First-principles data

* W3MoS5Se3 (Pm), 6 GPa: rev-vdW-DF2 unit cell dimension a 5.479 angstrom, length of lattice vector b 3.168 angstrom, c lattice constant 12.02 angstrom, volumetric mass density 8.320 g/cm³, mean distance to the closest neighbouring atom 2.427 angstrom, minimum distance from W to its nearest neighbors 2.391 angstrom
* Sr6GaN5 (P63/mcm): DFT-PBE unit cell dimension a 6.710 angstrom, c lattice constant 13.07 angstrom, volumetric mass density 4.337 g/cm³, mean distance to the closest neighbouring atom 2.370 angstrom [experiment: a = 6.667, c = 13 Å (173 K, diffraction)]
* CrNbO4 (I41md): PBE+U unit cell dimension a 6.701 angstrom, c lattice constant 6.122 angstrom
* Pd3Ni5 (Pm), +2.4% biaxial strain parallel to (001): DFT-PBEsol unit cell dimension a 4.588 angstrom, length of lattice vector b 2.677 angstrom, c lattice constant 8.143 angstrom, volumetric mass density 10.17 g/cm³, mean distance to the closest neighbouring atom 2.468 angstrom, minimum distance from Pd to its nearest neighbors 2.524 angstrom
* La2RuAlO6 (P4/mmm), 5 GPa: DFT-PBEsol unit cell dimension a 3.825 angstrom, c lattice constant 7.633 angstrom, volumetric mass density 7.464 g/cm³, mean distance to the closest neighbouring atom 2.041 angstrom, minimum distance from La to its nearest neighbors 2.685 angstrom, longest center-to-vertex distance in the La coordination polyhedron 2.718 angstrom
* TiSiC2 (P63mc), -0.8% uniaxial strain along [0001]: DFT-PBEsol unit cell dimension a 3.233 angstrom, c lattice constant 10.21 angstrom, volumetric mass density 3.593 g/cm³, mean distance to the closest neighbouring atom 1.913 angstrom, minimum distance from C to its nearest neighbors 1.875 angstrom, longest center-to-vertex distance in the C coordination polyhedron 2.101 angstrom
* ordered Na0.8Li0.2Br (I4/mmm), +0.5% axial strain in the [001] direction: DFT-PBE unit cell dimension a 4.213 angstrom, c lattice constant 29.72 angstrom, volumetric mass density 3.138 g/cm³, mean distance to the closest neighbouring atom 2.904 angstrom, minimum distance from Li to its nearest neighbors 2.813 angstrom, longest center-to-vertex distance in the Li coordination polyhedron 2.979 angstrom
* ordered Sn0.25Ge0.75Se (Pm), +3% biaxial strain parallel to (001): rev-vdW-DF2 unit cell dimension a 4.549 angstrom, length of lattice vector b 4.082 angstrom, c lattice constant 11.05 angstrom, volumetric mass density 5.281 g/cm³, mean distance to the closest neighbouring atom 2.614 angstrom, minimum distance from Sn to its nearest neighbors 2.788 angstrom
* CaMn4Pd (Cmc21): DFT-PBE unit cell dimension a 4.088 angstrom, length of lattice vector b 15.53 angstrom, c lattice constant 6.690 angstrom
* KVOF3 (C2/m): PBE+U unit cell dimension a 13.93 angstrom, length of lattice vector b 7.713 angstrom, c lattice constant 7.361 angstrom, ∠(a, c) of the conventional cell 104.9 °
* BaTaTe3 (P63/mmc), 3 GPa: DFT-PBEsol unit cell dimension a 7.495 angstrom, c lattice constant 5.987 angstrom, volumetric mass density 7.995 g/cm³, mean distance to the closest neighbouring atom 2.940 angstrom, minimum distance from Ba to its nearest neighbors 3.594 angstrom, longest center-to-vertex distance in the Ba coordination polyhedron 3.752 angstrom
* Ga2Al2P3As (R3m): DFT-PBE unit cell dimension a 3.934 angstrom, c lattice constant 38.55 angstrom, volumetric mass density 3.483 g/cm³, mean distance to the closest neighbouring atom 2.396 angstrom
* ordered Mg0.25Zn0.75O (P3m1), +0.8% biaxial strain parallel to (0001): DFT-r2SCAN unit cell dimension a 3.277 angstrom, c lattice constant 10.28 angstrom, volumetric mass density 4.940 g/cm³, mean distance to the closest neighbouring atom 1.979 angstrom, minimum distance from Zn to its nearest neighbors 1.981 angstrom, longest center-to-vertex distance in the Zn coordination polyhedron 1.994 angstrom
* ordered Ta0.5Nb0.5Ru3 (P4/mmm), -1.6% biaxial strain parallel to (001): DFT (LDA) unit cell dimension a 3.761 angstrom, c lattice constant 7.781 angstrom, volumetric mass density 13.28 g/cm³, mean distance to the closest neighbouring atom 2.659 angstrom, minimum distance from Nb to its nearest neighbors 2.659 angstrom, longest center-to-vertex distance in the Nb coordination polyhedron 2.705 angstrom
* La2Mn2O7 (Cmc21): PBE+U unit cell dimension a 3.906 angstrom, length of lattice vector b 25.40 angstrom, c lattice constant 5.469 angstrom
* YGe2SbTe5 (P3m1): rev-vdW-DF2 unit cell dimension a 4.276 angstrom, c lattice constant 17.22 angstrom, volumetric mass density 6.055 g/cm³, mean distance to the closest neighbouring atom 2.979 angstrom